DFT results

chalcopyrite copper gallium disulfide, uniaxially strained by -3% along [110] by DFT (PBEsol) -> volume 18.0 A^3/atom; vs measured: unstrained CuGaS2 (I-42d): volume = 18.72 Å³/atom (diffraction)
SrMg2NSb (P4/mmm) by DFT-LDA -> volume 19.5 A^3/atom
rhombohedral BaPH (R3m) by PET-MAD-S 1.6 (machine-learned potential) -> volume 24.5 A^3/atom
Na2Mg2SbAs (P4/nmm), 2 + 2 superlattice by r2SCAN+rVV10 -> volume 24.8 A^3/atom
cubic NbAl7 (Fm-3m) by DFT (PBEsol) -> volume 16.0 A^3/atom
rhombohedral BaTl2As2 (R-3m) by MACE-MPA-0 (machine-learned potential) -> volume 32.8 A^3/atom
rhombohedral ordered Hg0.5Zn0.5S0.5Se0.5 (R3m), -1.5% (0001) biaxial strain by r2SCANh -> volume 23.7 A^3/atom
Ba2Sr3LaCa6 (I4mm) by optB88-vdW -> volume 43.8 A^3/atom